{"formula": "grattarolaite (Fe3PO7)", "sg": "R3m", "expt.": "a = 8.006, c = 6.863 Å (rhombohedral, hexagonal setting, 300 K, powder X-ray diffraction), density 4.06 g/cm³ (single crystal, 298 K, X-ray diffraction)", "xc": "DFT (PBEsol)", "remark": "not the ground state", "lattice constant a [Å]": 8.045, "lattice constant c [Å]": 6.920, "density [g/cm³]": 3.988, "mean distance to the nearest neighbour [Å]": 1.740, "shortest distance from P to its first shell of neighbours [Å]": 1.535, "longest distance from P to its first shell of neighbours [Å]": 1.574}
{"formula": "tetragonal InNaClI", "sg": "P4/mmm", "xc": "BLYP", "computed smallest direct gap [eV]": 1.081}
{"formula": "orthorhombic PbPdHf", "sg": "Cmcm", "case": "at 10 GPa", "xc": "r2SCAN meta-GGA", "remark": "doubtful: the average over energy may be far from the value at the Fermi level itself, and can even change the other way", "density of states within about 0.4 eV of the Fermi level [states/eV per atom]": 0.541}
{"formula": "hexagonal CsMnI3 (cesium manganese triiodide)", "sg": "P63/mmc", "case": "+2.4% shear, axes [1-100] and [0001]", "xc": "DFT-LDA", "computed band gap [eV]": 1.14}